Calculations on BiScOS₂ (No. 46) with vdW-DF3-opt1 yield a volume of 18.7 Å^3/atom.

Calculations on the Zr-Nb-W compound ZrNb₂W₃ (No. 123) with TPSS yield a volume of 17.4 Å^3/atom.

Calculations on SnCsFBr₂ (No. 11) (at 6 GPa) with HSE06 hybrid DFT yield a volume of 25.9 Å^3/atom.

Calculations on Cs₂O₈IBr (No. 119) with sX-LDA yield a volume of 19.1 Å^3/atom.

With GAM, we obtain for chalcopyrite-type SnZnSb₂ (+1.5% biaxial strain in the (110) plane) a volume of 35.4 Å^3/atom.

Calculations on the Ag-Ni-Cu compound AgNiCu₂ (No. 25) with r2SCAN meta-GGA yield a volume of 12.6 Å^3/atom.

Calculations on WMoRu6 (P-6m2) with HSE06 hybrid DFT yield a volume of 13.8 Å^3/atom.

With PET-OMAD-S (machine-learned potential), we obtain for delafossite AlAgO₂ (No. 166) (at 3 GPa) a volume of 10.8 Å^3/atom. As measured, AlAgO2 (P63/mmc) at ambient pressure has a volume of 11.09 Å³/atom (diffraction).